Computed values

Formula	Space group	Theory	Computed minimum vertical band gap [eV]	lab value
wurtzite ZnTe	P63mc	HSE06@PBE	2.252	ZnTe (P63mc): band gap 2.3 eV (nanostructure, micro-photoluminescence of single nanowires at room temperature)